Compound & Space group & Case & Method & Volume [Å³ per atom] & measured \\
\hline
Ni2Pd5Co3 & P3m1, No. 156 & at 7.5 GPa & SevenNet-0 (machine-learned potential) & 12.9 & - \\
InScYN3 & Cmmm, No. 65 & - & PBEsol & 12.8 & - \\
δ-AuSn & P63/mmc & -2% uniaxial strain along [11-20] & PET-MAD-S 1.6 (machine-learned potential) & 22.9 & unstrained AuSn (P63/mmc): volume = 22.35 Å³/atom (diffraction) \\
Al5GaPAs5 & Cm, No. 8 & - & GFN1-xTB (tight binding) & 21.9 & - \\
AlAuTeSe & Pmm2, No. 25 & at 2 GPa & vdW-DF-C09 & 23.1 & - \\
HfTa2C3 & Immm, No. 71 & - & PET-OMAD-S (machine-learned potential) & 11.3 & - \\
MoCo & Pm-3m & - & PET-OMat-S (machine-learned potential) & 13.5 & - \\
α-gallia & R-3c, No. 167 & -1% biaxial strain in the (11-20) plane & PBE & 10.0 & unstrained Ga2O3 (C2/m): volume = 10.44 Å³/atom (273 K, diffraction) \\
GaAl2NP2 & P3m1, No. 156 & - & revPBE+D3(BJ) & 16.8 & - \\
ordered GeZr0.5Ti0.5O3 & Fm-3m, No. 225 & - & PBEsol & 12.4 & - \\
BaCa3S & Pm-3m, No. 221 & - & PET-OMAD-S (machine-learned potential) & 36.7 & - \\
MgKCsSe2 & P-4m2, No. 115 & - & PBEsol & 33.5 & - \\